Formula; Symmetry; Case; Functional; Remark; Result; experiment
ordered In0.25Ga0.75N; P3m1, no. 156; neutral gallium vacancy (site 3 of 3), 32-site supercell; PBEsol; doubtful: the moment doesn't fit the electron count, so bands are partly filled on this k-mesh; "computed widest gap near the Fermi level 0.201 eV; computed gap between filled and empty levels 0.000 eV"; In0.25Ga0.75N (alloy, wurtzite, P63mc): band gap = 2.71 eV (film, spectroscopic ellipsometry)
MoPt4V(100) slab; C2/m, no. 12; film thickness 16.8 Å; PBE; -; "mean distance to the nearest neighbour 2.707 Å; distance between the film's outermost nuclei 15.18 Å; shortest distance between two atoms 2.675 Å"; -